Computed values

WMoSe4 [R3m] by rVV10 => formation energy -0.5 eV per atom
ZrCa6Se2S6 [Fm-3m] by PET-OMat-S (machine-learned potential) => K0 48 GPa
Ni2PtTa [I4/mmm] by HSE => computed bandgap 0.0 eV
MoTaCSe2 [P3m1] by HSE06+D3(BJ) => computed bandgap 0.0 eV
Ga5PAs4 [I-4] by HSE (remark: without LO-TO splitting) => maximum zone-center phonon frequency (no LO-TO splitting) 356 cm^-1
Nb2TaN3 [P6_3/mmc] by r²SCAN => ab-plane electron-phonon resistivity at 300 K 23.19 μΩ-cm, e-ph resistivity at 300 K (I ∥ c) 22.82 μΩ-cm, λep 0.194, mean free path of electrons at 300 K 13.40 nm
chalcopyrite GaCuS2 by r²SCAN0 => computed min. direct gap 3.108 eV; vs lab value: band gap 2.53 eV (with an exciton binding energy of 29 meV added, extrapolated to 0 K, by photoluminescence, on a single crystal)
Y2CrN [R-3m], +3% biaxial strain in the (0001) plane, other dimensions held by r²SCAN => magnetization M 0.8 μB per atom
Sr5BaSi2O10 [Fmm2], (001) in-plane biaxial strain of -1.2% by GGA-PBEsol => static dielectric constant ε0 24
CaF2-type Al2Pt by HSE12s => lowest q = 0 optical phonon frequency ν_opt (minus sign if imaginary) 235.1 cm^-1
NbAs [I41md], -1.2% biaxial strain in the (100) plane by r²SCAN => cell parameter along the c axis 11.64 Å, mass per unit volume 8.026 g/cc, average distance from each atom to its closest neighbor 2.612 Å, shortest As nearest-neighbour distance 2.605 Å, distance from arsenic to the furthest atom in its first coordination sphere 2.622 Å, strain component in the direction normal to (100) 1.082 %; vs lab value: unstrained NbAs (NbAs type, I41md): a = 3.452, c = 11.68 Å; unstrained NbAs (tetragonal, I41md): density 7.93 g/cm³
Ag2MgGeS4 [I-42m] by GGA-PBEsol => effective mass of electrons 0.16 m0
ZrS3 [P21/m], +2.25% uniaxial strain along [100] by r²SCAN+D3(BJ) => elastic strain energy 3.067 meV atom⁻¹, uniaxial stress (tension positive) 2.123 GPa
Hf3TeSe8 [R-3m] by HSE => computed bandgap 1.6 eV
ZnIrNbMg [F-43m] by SevenNet-0 (machine-learned potential) (remark: without LO-TO splitting) => maximum zone-center phonon frequency (no LO-TO splitting) 247 cm^-1
BaAgZn2Ga [Imm2], at 1 GPa by DFT-LDA => atomic volume 21 Å3/atom